First-principles data

AgWO3 [Pm-3m] | PBEsol | bulk modulus: 241 GPa
tetragonal CdCu₂O₄ [I4₁/a, no. 88] | SevenNet-0 (machine-learned potential) | bulk modulus: 131 GPa
monoclinic AlBGa₄P₆ [Cm, no. 8] | MACE-MPA-0 (machine-learned potential) | bulk modulus: 82 GPa
cubic perovskite PbSnO3 [Pm-3m], at 5 GPa | PBE | bulk modulus: 156 GPa
orthorhombic AlN₄Sc₃ [Pmmm, no. 47] | r2SCAN | bulk modulus: 222 GPa
trigonal MoN₂W [P3m1, no. 156] | PET-OMat-S (machine-learned potential) | bulk modulus: 367 GPa
B1 magnesium selenide | PBE | bulk modulus: 61 GPa [observed: bulk modulus 62.8 GPa (powder, energy-dispersive X-ray diffraction under pressure)]
rutile ruthenium oxide | PET-OMat-S (machine-learned potential) | bulk modulus: 258 GPa [observed: bulk modulus 270 GPa (rutile, isothermal)]